Simulation summary

C18H12CuS12 [P-1, triclinic] (-0.75% equibiaxial strain in (010)) was studied in HSE06+D3(BJ), where its atomic volume equals 12.1 A^3/atom. In experiments on unstrained C18H12CuS12 (P-1), the volume is 12.90 Å³/atom (293 K, diffraction).

Within PBEsol+DMFT, Cu4O3 [I41/amd] (+0.75% uniaxial strain along [100]) is found to have a largest persistent d-electron local moment in the paramagnet of 0.843 Bohr magnetons and a maximum short-time (τ = 0) d-shell moment of 0.946 Bohr magnetons.

MgMnAu2 [Fm-3m] was studied in r²SCAN+SOC, where its magnetic moment equals 1.08 μB/atom.

C13H9NSe [P212121, orthorhombic] (external pressure of 1 GPa) was studied in MACE-MPA-0+D3(BJ) (machine-learned potential) (remark: doubtful: it relaxed to a cell whose proportions differ from the given one's by over 8%; without LO-TO splitting), where its highest Γ-point phonon frequency equals 3186 cm-1.

In4N2PSb [Amm2] was studied in LAK, where its calculated bandgap equals 0.00 eV.

Ag2GeSSe2 [Cmc21, orthorhombic] (+1.2% equibiaxial strain in (001)) was studied in PBEsol (remark: doubtful: the gap is so narrow that the bands may be crossed or inverted), where its calculated bandgap equals 0.03 eV.

Ba2Cu2BiSbF2 [P4mm, tetragonal] was studied in PBEsol, where its E_form equals -1.64 eV atom⁻¹.

Ta2Mo3 [C2/m, monoclinic] was studied in PBEsol, where its atomic volume equals 16.2 A^3/atom.